DFT results

Ga2Al2PSb3 (space group Amm2) was studied in DFT (r2SCAN), where its lattice parameter along the a axis equals 4.234 Å, its b equals 8.472 Å, its lattice constant c equals 11.96 Å, its D_calc equals 4.563 g/cm³ and its ⟨d_NN⟩ equals 2.521 Å.
La2Pt2Mg (space group C2/m) was studied in DFT (r2SCAN), where its lattice parameter along the a axis equals 7.544 Å, its b equals 8.689 Å, its lattice constant c equals 4.614 Å, its D_calc equals 9.605 g/cm³, its ⟨d_NN⟩ equals 2.887 Å and its average distance d_avg from Mg to the 4 nearest atoms equals 2.781 Å.
Within hybrid DFT (HSE06), MgCd3S3Se (space group P3m1) (at 3 GPa) is found to have a lattice parameter along the a axis of 4.110 Å, a lattice constant c of 13.37 Å, a D_calc of 4.556 g/cm³, a ⟨d_NN⟩ of 2.500 Å, a smallest first-neighbour distance of magnesium of 2.458 Å and a distance from magnesium to the furthest atom in its first coordination sphere of 2.540 Å.
RbO2F2 (space group C2/m) was studied in DFT (PBEsol), where its lattice parameter along the a axis equals 6.684 Å, its b equals 4.401 Å, its lattice constant c equals 6.940 Å, its D_calc equals 2.529 g/cm³, its ⟨d_NN⟩ equals 1.810 Å and its angle β between the conventional lattice vectors a and c equals 90.02 deg.
HgCd4SeTe4 (space group R3m) (+1.5% biaxial strain in the (0001) plane) was studied in DFT (r2SCAN), where its lattice parameter along the a axis equals 4.652 Å, its lattice constant c equals 55.34 Å, its D_calc equals 5.955 g/cm³, its ⟨d_NN⟩ equals 2.799 Å, its smallest first-neighbour distance of tellurium equals 2.839 Å and its distance from tellurium to the furthest atom in its first coordination sphere equals 2.846 Å.
Within HSE06+D3, Ga2TeSe (space group R3m) (-1.5% biaxial strain in the (0001) plane) is found to have a lattice parameter along the a axis of 3.867 Å, a lattice constant c of 25.91 Å, a D_calc of 5.137 g/cm³, a ⟨d_NN⟩ of 2.500 Å, a smallest first-neighbour distance of selenium of 2.494 Å and a distance from selenium to the furthest atom in its first coordination sphere of 2.494 Å.
CuPt-ordered GaAlAs2 (-0.75% biaxial strain in the (0001) plane) was studied in DFT (r2SCAN), where its lattice parameter along the a axis equals 3.982 Å, its lattice constant c equals 19.71 Å, its D_calc equals 4.537 g/cm³, its ⟨d_NN⟩ equals 2.444 Å, its smallest first-neighbour distance of arsenic equals 2.441 Å and its distance from arsenic to the furthest atom in its first coordination sphere equals 2.457 Å.
AgAlO2 (space group P63/mmc) was studied in DFT (PBEsol), where its lattice parameter along the a axis equals 2.882 Å, its lattice constant c equals 12.18 Å, its D_calc equals 6.324 g/cm³ and its ⟨d_NN⟩ equals 1.962 Å. Experiment gives AgAlO2 (P63/mmc) a = 2.896, c = 12.219 Å (diffraction).
Within DFT (r2SCAN), TaMo5 (space group P4/mmm) is found to have a lattice parameter along the a axis of 3.171 Å, a lattice constant c of 9.539 Å, a D_calc of 11.44 g/cm³ and a ⟨d_NN⟩ of 2.737 Å.
Within hybrid DFT (HSE06), Be2Si2PAs3 (space group C2) is found to have a lattice parameter along the a axis of 11.75 Å, a b of 5.273 Å, a lattice constant c of 5.267 Å, a D_calc of 3.752 g/cm³, a ⟨d_NN⟩ of 2.227 Å and an angle β between the conventional lattice vectors a and c of 116.5 deg.
CsRbLi2I4 (space group Imm2) was studied in DFT (r2SCAN), where its lattice parameter along the a axis equals 4.713 Å, its b equals 8.282 Å, its lattice constant c equals 17.08 Å, its D_calc equals 3.686 g/cm³, its ⟨d_NN⟩ equals 3.019 Å and its smallest first-neighbour distance of cesium equals 3.804 Å.
Te4AsP3Se2 (space group Cm) was studied in r²SCAN+D3(BJ), where its lattice parameter along the a axis equals 19.79 Å, its b equals 3.845 Å, its lattice constant c equals 6.732 Å, its D_calc equals 5.466 g/cm³, its ⟨d_NN⟩ equals 2.550 Å and its angle β between the conventional lattice vectors a and c equals 97.34 deg.